DFT results

As measured, V8O15 (P-1) has a volume of 9.90 Å³/atom (diffraction).
Task: estimate the r²SCAN result for Magnéli phase V8O15.
Answer: volume 10 Å³ per atom

Q: What does r²SCAN give for a random substitutional alloy of Al0.923B0.077As (#216)?
A: The volume is 22 Å³ per atom.

Task: estimate the r2SCAN+U result for a random substitutional alloy of FeTiO3 (#167).
Answer: volume 11 Å³ per atom

Q: What does r²SCAN give for Ti3Ga2O (titanium gallium oxide) (#213)?
A: The volume is 13 Å³ per atom.

Task: estimate the r²SCAN result for a random substitutional alloy of Pt3Ge0.25Ga0.75 (#140).
Answer: volume 15 Å³ per atom

Task: estimate the r2SCAN+U result for a random alloy of V1.25In0.75O3 (C2/c).
Answer: volume 11 Å³ per atom

Q: What does r²SCAN give for a random alloy of Ti0.75Zn0.25NiSb (F-43m)?
A: The volume is 17 Å³ per atom.

Q: What does r2SCAN+U give for TiVO4 (titanium vanadium oxide) (#12)?
A: The volume is 12 Å³ per atom.

Task: estimate the r2SCAN+rVV10 result for Sr2N (strontium subnitride) (#164).
Answer: volume 29 Å³ per atom

Task: estimate the r2SCAN+rVV10 result for Sr6PdP (strontium palladium phosphide) (#12).
Answer: volume 44 Å³ per atom

Task: estimate the r2SCAN+rVV10 result for ordered Rb0.5K0.5FeP (#99).
Answer: volume 27 Å³ per atom

Task: estimate the r2SCAN+U result for a random substitutional alloy of Sr2V0.75Fe0.25O4 (#139) (remark: One of its two starts of the spins gave no result, and may have been far lower, so its energies are only upper limits).
Answer: volume 13 Å³ per atom

Q: What does r²SCAN give for defect chalcopyrite cobalt thiogallate?
A: The volume is 21 Å³ per atom.

Q: What does r²SCAN give for a random substitutional alloy of Y0.75In0.25TaO4 (#13)?
A: The volume is 12 Å³ per atom.

Task: estimate the r²SCAN result for Ba3IrC3N3 (#176).
Answer: volume 22 Å³ per atom

Task: estimate the r2SCAN+rVV10 result for InCdICl2 (#11).
Answer: volume 30 Å³ per atom

Task: estimate the r²SCAN result for GaTi3N2 (gallium titanium nitride) (#194).
Answer: volume 12 Å³ per atom

Experiment gives Ga2O3 (C2/m) a volume of 10.44 Å³/atom (273 K, diffraction).
Q: What does r²SCAN give for kappa-gallium(III) oxide (#33)?
A: The volume is 10 Å³ per atom.

Task: estimate the r2SCAN+rVV10 result for a random alloy of As1.75Ni0.25Se3 (P21/c).
Answer: volume 25 Å³ per atom

Task: estimate the r²SCAN result for a random substitutional alloy of In2Si1.5Ge0.5O7 (#12).
Answer: volume 12 Å³ per atom

Q: What does r2SCAN+U give for a random substitutional alloy of MgTiCrO4 (#1)?
A: The volume is 11 Å³ per atom.

Task: estimate the r2SCAN+rVV10 result for a random alloy of Ge0.867Pt0.133Te (R3m).
Answer: volume 26 Å³ per atom

Task: estimate the r²SCAN result for Ba3Mn2WO9 (P-3m1).
Answer: volume 13 Å³ per atom

Task: estimate the r²SCAN result for a random substitutional alloy of Nb0.5V0.5As2 (#12).
Answer: volume 17 Å³ per atom